First-principles data

Li2CdSiSe4 (Pmn21) / DFT-HSE06 / strong-absorption edge at α = 10 × 10⁴ cm⁻¹ 3.973 eV / reflectance at 589 nm 16.28 % / index of refraction at 589 nm 2.353 / k (589 nm) 0.000 / index of refraction at 193 nm 2.280 / k (193 nm) 1.405
In$_{2}$Ga$_{2}$SSe$_{3}$ (Pm, monoclinic), biaxially strained by -1.2% in the (001) plane / rev-vdW-DF2 / average volume per atom 26.1 Å³/atom
PbCdSSe (R$\bar{3}$m, rhombohedral) / AM05 (remark: doubtful: it includes the strain energy of another functional's geometry) / formation enthalpy -0.54 eV/atom
monoclinic Nb6C5 (C2/m) / HISS+SOC / average volume per atom 11.9 Å³/atom; vs experiment: volume 12.00 Å³/atom (diffraction)
IrSn (R$\bar{3}$m, rhombohedral) / DFT-r2SCAN / longitudinal acoustic velocity (polycrystalline average) 4.002 km s⁻¹ / S-wave velocity of the polycrystalline material 1.737 km s⁻¹ / Debye temperature Θ$_{D}$ from the average sound velocity 223.2 K
C$_{2}$ZnN$_{2}$ (I$\bar{4}$2d, tetragonal), under 4 GPa pressure / HSE06+D3 / average volume per atom 15.0 Å³/atom
MgCo4In3 (P4/mmm) / DFT-HSE06 (remark: without LO-TO splitting) / ω$_{max}$(Γ) 303 1/cm
Zn$_{2}$GeTe$_{4}$ (I$\bar{4}$2m, tetragonal) / DFT-PBEsol / formation enthalpy -0.21 eV/atom
CaCuFeP$_{2}$ (I$\bar{4}$m2, tetragonal) / DFT-HSE06 (remark: not the ground state; doubtful: it includes the strain energy of another functional's geometry) / formation enthalpy -0.59 eV/atom
TiSiC$_{2}$ (R3m, rhombohedral) / r²SCAN+rVV10 / mass density 3.838 g/cc / mean nearest-neighbour distance 1.839 Å / lattice parameter a 2.811 Å / unit cell dimension c 37.92 Å / average Ti-site bond length (first coordination sphere) 2.313 Å
InSiTe$_{3}$, two-dimensional structure, isotropic in-plane strain of -3% / HSEsol / computed bandgap energy 1.36 eV
BaTiS$_{3}$ (P3m1, trigonal) / GW (G0W0 from PBE) / computed minimum vertical band gap 1.686 eV; vs experiment: BaTiS3 (quasi-1D hexagonal, P63cm): band gap 0.28 eV (optical absorption)
Ce2O2Cl5 (Cmmm) / DFT-r2SCAN / maximum distance from Cl to its first-shell neighbors 3.519 Å
MoCu (R-3m) / vdW-DF3-opt1 / density of electronic states g(E) within roughly 0.2 eV on either side of the Fermi level 0.731 states/eV per atom / mean Fermi speed 5.866 10⁵ m/s / relative energy vs. the Pmma polymorph 112.5 meV per atom
Y$_{2}$ScFe$_{9}$ (R$\bar{3}$m, rhombohedral) / DFT-PBEsol / net magnetic moment μ 1.15 μB/atom
bcc W / DFT-r2SCAN / B$_{0}$ 320 GPa; vs experiment: bulk modulus 310 GPa (bcc)
BaMg$_{6}$Ag$_{4}$ (P$\bar{6}$m2, hexagonal), applied [11$\bar{2}$0]–[0001] shear of +6.75% / DFT-r2SCAN / mean nearest-neighbour distance 2.862 Å / minimum first-shell distance around Ag 2.737 Å / maximum distance from Ag to its first-shell neighbors 2.982 Å
Cd$_{4}$HgO$_{5}$ (C2/m, monoclinic) / DFT-PBEsol (remark: doubtful: the average over energy may be far from the value at the Fermi level itself, and can even change the other way) / density of electronic states g(E) within roughly 0.2 eV on either side of the Fermi level 0.294 states/eV per atom
Li$_{3}$GaTe$_{4}$ (I$\bar{4}$2m, tetragonal) / vdW-DF-cx (remark: doubtful: it includes the strain energy of another functional's geometry) / formation enthalpy -0.49 eV/atom
LaNiPd3In (R3m) / DFT-PBEsol / formation enthalpy -0.59 eV/atom
Fe$_{2}$P$_{2}$O$_{7}$ (P2$_{1}$/c, monoclinic) / DFT (LDA) / net magnetic moment μ 0.73 μB/atom
Ti5Fe4Rh (P4/mmm) / r²SCAN+rVV10 (remark: doubtful) / density of electronic states g(E) within roughly 0.2 eV on either side of the Fermi level 0.485 states/eV per atom / spin polarisation in the vicinity of the Fermi level 34.50 % / maximum local spin moment 1.355 μB
MnCo$_{5}$Ga$_{6}$ (Immm, orthorhombic) / DFT-PBEsol / density of electronic states g(E) within roughly 0.4 eV on either side of the Fermi level 0.635 states/eV per atom / spin polarisation in the vicinity of the Fermi level -28.71 % / maximum local spin moment 1.644 μB
Pd$_{2}$Cu$_{2}$Ag$_{3}$ (Cm, monoclinic), biaxially strained by +1% in the (010) plane / EAM (force field) / average volume per atom 15.1 Å³/atom